First-principles data

| formula | symmetry | case | observed | functional | result |
|---|---|---|---|---|---|
| Li₅Y | #191 | - | - | DFT (PBEsol) | volume 21 A^3/atom |
| cubic BAs | #216 | - | thermal conductivity 1300 W/(m K) (zincblende, single crystal, 298 K) | PET-MAD-S 1.6 (machine-learned potential) | lattice thermal conductivity at room temperature, averaged over x, y and z 1176 W/m-K; average κ_L at room temperature (isotopically pure) 1333 W/m-K |
| CaF2-type Ga₂Pt | - | - | volume 17.21 Å³/atom (diffraction) | DFT (PBE) | volume 18 A^3/atom |
| GeSi₃ | #42 | uniaxial [100] strain of +2% | - | revPBE | calculated bandgap energy 0.2 eV |
| Mg₂SrSb₂ | #164 | -1% equibiaxial strain in (0001) | - | DFT (PBEsol) | lowest Γ-point phonon frequency excluding acoustic modes (imaginary reported as negative) 75.42 cm⁻¹; lattice thermal conductivity at room temperature, averaged over x, y and z 6.602 W/m-K; lattice contribution to the thermal conductivity normal to the c axis at room temperature 6.568 W/m-K; phonon thermal conductivity along the c-axis at room temperature 6.671 W/m-K; average κ_L at room temperature (isotopically pure) 6.704 W/m-K |
| Ba3CaS4 | Pm-3m | - | - | PET-OMAD-S (machine-learned potential) | volume 30 A^3/atom |
| HgZnS2 | P3m1 | - | - | DFT (PBEsol) | volume 22 A^3/atom |
| AlTi₃Ge | #221 | - | - | DFT (PBE) | Poisson's ratio (Voigt–Reuss–Hill average) 0.311 |